DFT results

crystal & symmetry & system & method & remark & result & measured \\
\hline
ZnSiN$_2$ & P3m1 & - & MACE-MPA-0 (machine-learned potential) & - & bulk modulus 165 GPa & - \\
A15 Ti3Ir & Pm-3n & -1.6% uniaxial strain along [111] & DFT-PBE & - & lattice constant a 5.019 Å; density 8.825 g/cm³; mean distance to the nearest neighbour 2.573 Å; shortest distance from Ti to its first shell of neighbours 2.511 Å; longest distance from Ti to its first shell of neighbours 3.108 Å; mean transverse strain 0.878 % & unstrained Ti3Ir (Pm-3n): a = 5.012 Å (experimental value quoted from ICSD 641115) \\
SrIn$_2$ & P6$_3$/mmc & under uniaxial strain of +1% in the [1$\bar{1}$00] direction & DFT-PBE & - & volume 30.7 Å³ per atom & - \\
BiSbSeTe$_2$ & C2/m & (100) plane strained biaxially by +1.6% & rev-vdW-DF2 & - & energy relative to the unstrained cell 3.236 meV/atom; mean in-plane stress, positive in tension 1.069 GPa & - \\
GdZn & Pm-3m & - & DFT-PBE & - & density of states within about 0.2 eV of the Fermi level 0.994 states/eV per atom; mean Fermi velocity 3.271 10⁵ m/s; spin polarisation near the Fermi level 9.92 %; largest spin moment on one atom 6.943 μB & - \\
InGaSe$_2$ & P$\bar{3}$m1 & - & GW (G0W0 from PBE) & - & calculated band gap 1.16 eV & - \\
Y3ScCu4 & Im-3m & +1.5% biaxial strain in the (001) plane & PET-MAD-S 1.6 (machine-learned potential) & - & energy relative to the unstrained cell 3.773 meV/atom; mean in-plane stress, positive in tension 1.978 GPa & - \\
CsCl-type NiAl & - & under uniaxial strain of -0.8% in the [001] direction & EAM (force field) & - & volume 11.3 Å³ per atom & unstrained NiAl (Pm-3m): volume 11.96 Å³/atom (diffraction) \\
trigonal ordered Cs₀.₅Na₀.₅I & P3̄m1, No. 164 & cell parameters taken from CsInI₂ & GW (G0W0 from PBE) & - & calculated smallest direct gap 5.300 eV & - \\
α-quartz GeO2 & P3121 & - & DFT-PBEsol & - & calculated smallest direct gap 3.110 eV & band gap 6.6 eV (hexagonal, quartz type) \\
Al$_2$PAs & R3m & (0001) plane strained biaxially by +1.2% & PET-OMat-S+D3(BJ) (machine-learned potential) & - & energy relative to the unstrained cell 3.375 meV/atom; mean in-plane stress, positive in tension 2.043 GPa & - \\
Ti$_3$Mn$_3$InSb & Amm2 & - & DFT-PBEsol & doubtful & density of states within about 0.2 eV of the Fermi level 0.851 states/eV per atom; spin polarisation near the Fermi level -14.89 %; largest spin moment on one atom 2.411 μB & - \\
Hf$_2$ZrS$_4$Se$_2$ & - & ultrathin sheet, uniaxial strain ε$_{xx}$ = +0.8%, x ∥ shortest lattice vector & DFT-PBEsol & - & ionization potential 6.01 eV & - \\
51R-SiC & R3m & under uniaxial strain of +1.5% in the [0001] direction & r2SCANh & - & calculated band gap 2.89 eV & unstrained SiC (4H, P63mc): band gap 3.26 eV (300 K) \\
TiRuO$_4$ & P2$_1$/c & at 5 GPa & DFT-PBEsol & - & lattice constant a 4.815 Å; lattice constant b 4.801 Å; lattice constant c 4.844 Å; density 6.316 g/cm³; mean distance to the nearest neighbour 1.955 Å; shortest distance from Ti to its first shell of neighbours 1.955 Å & - \\
TaFeAl10 & P312 & - & DFT-PBEsol & - & density of states within about 0.4 eV of the Fermi level 0.294 states/eV per atom & - \\
MnAsO$_4$F & Pnma & - & PBE+U & - & volume 13.1 Å³ per atom & - \\
gold chromium sulfide (AuCrS₂) & R3̄m & - & DFT-PBE & not the ground state & volume 17.4 Å³ per atom & AuCrS2 (R3m): volume 18.78 Å³/atom (diffraction) \\
NbMoCu$_3$Al$_3$ & Pm & - & PET-MAD-S 1.6 (machine-learned potential) & - & bulk modulus 140 GPa & - \\
TlGaF$_4$ & I$\bar{4}$m2 & - & PET-MAD-S 1.6 (machine-learned potential) & without LO-TO splitting & highest zone-center phonon frequency 609 cm⁻¹ & - \\
Mg$_2$AuCu$_3$ & R$\bar{3}$m & (0001) plane strained biaxially by +0.75% & SevenNet-l3i5 (machine-learned potential) & - & volume 15.7 Å³ per atom & - \\
ZnO & - & ultrathin sheet & hybrid DFT (HSE06) & - & calculated band gap 2.53 eV & - \\
SnPbSi$_{14}$ & P$\bar{4}$2m & - & DFT-PBEsol & - & formation energy 0.12 eV per atom & - \\
CsRbAgSbCl$_6$ & F$\bar{4}$3m & - & TPSS & - & volume 31.3 Å³ per atom & - \\
PtCuAl$_4$ & P4/mmm & - & SevenNet-l3i5 (machine-learned potential) & - & formation energy -0.41 eV per atom & - \\
Au$_2$AlPbO$_4$ & P$\bar{6}$m2 & (0001) plane strained biaxially by +3% & PET-OMat-S (machine-learned potential) & - & volume 14.8 Å³ per atom & - \\
Sc$_2$InGaO$_6$ & R3 & under uniaxial strain of +1.5% in the [1$\bar{1}$00] direction & HSE03 & - & calculated band gap 4.64 eV & - \\
MgZnO2 & Cm & - & DFT-PBE & - & lattice constant a 11.92 Å; lattice constant b 3.302 Å; lattice constant c 7.717 Å; density 4.115 g/cm³; mean distance to the nearest neighbour 1.991 Å; β of the conventional cell 104.0 ° & - \\
WGe & Pmma & - & DFT-PBE & - & density of states within about 0.2 eV of the Fermi level 0.929 states/eV per atom & - \\
Pb$_4$Mg$_2$Se$_4$TeS & Amm2 & - & RPBE & - & mean electron effective mass 0.22 electron masses & - \\
MgZnSe$_2$ & P3m1 & - & DFT (LDA) & - & hole mass (harmonic mean over directions) 0.339 m_e & - \\
WSe$_3$ & Pm$\bar{3}$m & - & DFT-PBE & without LO-TO splitting & highest zone-center phonon frequency 226 cm⁻¹ & - \\